Task: estimate the TASK result for AgAlGeS4 [I-4] (+1% uniaxial strain along [001]).
Answer: strong optical absorption onset E_onset at 10 μm⁻¹ 3.360 eV, reflectivity at 589 nm 16.43 %, refractive index at 589 nm 2.363, k at 589 nm 0.000, refractive index at 193 nm 2.621 and k at 193 nm 1.420

Q: What does r2SCAN give for Ru2RhCo4Ni [P4/mmm, tetragonal]?
A: The magnetic moment is 1.6 μB per atom.

Q: What does TASK give for post-perovskite magnesium metagermanate (under 2 GPa)?
A: The calculated minimum direct energy gap is 4.827 eV.
Experimentally, MgGeO3 (Pbca) at ambient pressure has an optical gap of 5.68 eV (polycrystal, 295 K, diffuse reflectance).

Q: What does MS0 give for Ti4Si2SnPb [P2/m, monoclinic]?
A: The atomic volume is 19 A^3/atom.

Task: estimate the PBEsol result for Gd3S2F4 [I4/mmm, tetragonal] (uniaxial strain ε = -3% along [001]).
Answer: electron spin polarization in an energy window around EF -97.85 %, largest on-site spin moment 6.746 μ_B, energy relative to the unstrained structure 5.315 meV/atom and uniaxial normal stress (compression negative) -3.573 GPa

Task: estimate the r2SCAN+rVV10 result for V2TiS4Se2 [P3m1].
Answer: heat of formation -1.1 eV/atom

Task: estimate the revTPSS result for BaPbSn2O6 [Amm2, orthorhombic] (remark: doubtful).
Answer: directional harmonic mean hole mass ⟨1/mh*⟩⁻¹ 1.302 m₀

Q: What does HSE12s give for TiRh2Al5 [Cm, monoclinic]?
A: The N(E) within ~0.2 eV of EF is 0.374 states/eV per atom.

Q: What does HSE06 give for Ti4RuNiAl6 [Imm2, orthorhombic]?
A: The atomic volume is 15 A^3/atom.

Task: estimate the r2SCAN result for S (sulfur) [Cmcm, orthorhombic].
Answer: conduction-band effective mass 0.38 m₀

Q: What does PET-OMAD-S (machine-learned potential) give for Pb2Sn2AsSb3 [C2/m]?
A: The atomic volume is 28 A^3/atom.

Q: What does PBEsol give for ordered Zr0.25Ti0.75O2 [Pm, monoclinic] (under uniaxial strain of +2.4% in the [010] direction, other dimensions fixed) (remark: doubtful)?
A: The conduction-band effective mass is 3.12 m₀.

Task: estimate the PBEsol result for CuZrF6 (copper(II) hexafluorozirconate) [P2_1/c, monoclinic].
Answer: magnetic moment 0.1 μB per atom

Task: estimate the HSE06 result for NaGaCr2O8 [C2/m, monoclinic] (ε_biax = +3.6% in the (100) plane).
Answer: distance from Ga to its farthest first-shell neighbor 2.009 Å and relative change in the (100) interplanar spacing -2.095 %

Task: estimate the r2SCAN0 result for Sc2PbZrO6 [R3, rhombohedral].
Answer: calculated minimum direct energy gap 5.416 eV and optical transition energy (median) 9.325 eV

Q: What does PBEsol give for alpha-magnesium sesquicarbide (under 12 GPa)?
A: The directional harmonic mean hole mass ⟨1/mh*⟩⁻¹ is 1.159 m₀ and the optical transition energy (median) is 4.745 eV.